First-principles data

| crystal | space group | system | experiment | method | remark | result |
|---|---|---|---|---|---|---|
| Cu₂AsCl | P6̄m2, No. 187 | under 4 GPa | - | PBE+D3(BJ) | - | ΔV/V_0 -7.850 % |
| Ga3P2As | Imm2 | - | - | PBEsol | - | lattice parameter along the a axis 3.896 Å; b-axis length 11.69 Å; length of lattice vector c 5.511 Å; density 4.579 g/cm3; mean nearest-neighbor separation 2.368 Å |
| CdMg₂Se₃ | P3̄m1, No. 164 | - | - | RPBE | - | formation enthalpy -1.01 eV atom⁻¹ |
| Sn₃PtSe₈ | C2/m, No. 12 | (001) biaxial strain, ε_∥ = +1%, ε_⊥ = 0 | - | HSE06@PBE | - | calculated minimum vertical band gap 1.347 eV |
| CsBaClI2 | Pmmm | - | - | revTPSS | doubtful: it includes the strain energy of another functional's geometry | formation enthalpy -1.97 eV atom⁻¹ |
| RbVF5 | Pmc21 | - | - | PBE+U | - | formation enthalpy -3.17 eV atom⁻¹ |
| ZrMoCN | P-3m1 | +3% biaxial strain in the (0001) plane | - | PBE | - | mean atomic volume 12.0 Å^3/atom |
| GaAlSb2 | P3m1 | -1.5% uniaxial strain along [11-20] | - | PBEsol | doubtful: the gap is so narrow that the bands may be inverted | electron effective mass m* 0.04 m₀ |
| ordered Ga₀.₅In₀.₅P₀.₅Sb₀.₅ | R3m, No. 160 | under uniaxial strain of +0.8% in the [0001] direction | - | PET-MAD-S 1.6 (machine-learned potential) | - | E_strained − E_unstrained 0.553 meV per atom; axial stress under uniaxial loading (tensile positive) 0.803 GPa |
| ordered Ge₀.₅Sn₀.₅S₀.₅Te₀.₅ | P4/mmm, No. 123 | under 4 GPa | - | r²SCAN | - | mean atomic volume 24.6 Å^3/atom |
| K₂AgLuCl₆ | Fm3̄m, No. 225 | - | - | PBE+D3(BJ) | - | calculated minimum vertical band gap 3.951 eV |
| YSc₂AlN₄ | I4/mmm, No. 139 | under uniaxial strain of -1.2% in the [001] direction | - | PBE | - | mean atomic volume 11.7 Å^3/atom |
| NbWS₄ | P6̄m2, No. 187 | under 1 GPa | - | PBE+D3(BJ) | - | calculated electronic band gap 0.00 eV |
| La₂CoO₄ | I4/mmm, No. 139 | - | - | PBEsol | - | formation enthalpy -2.68 eV atom⁻¹ |
| Hf₃ZrCN₃ | Pmm2, No. 25 | -2% (001) biaxial strain | - | PET-MAD-S 1.6 (machine-learned potential) | - | E_strained − E_unstrained 14.51 meV per atom; average in-plane normal stress (+ tensile, − compressive) -10.02 GPa |
| wurtzite boron phosphide | - | - | BP (zinc blende, F-43m): highest zone-centre phonon = 794 cm⁻¹ (300 K, Raman scattering) | r²SCAN | without LO-TO splitting | highest-frequency Γ mode without LO–TO splitting 817 cm⁻¹ |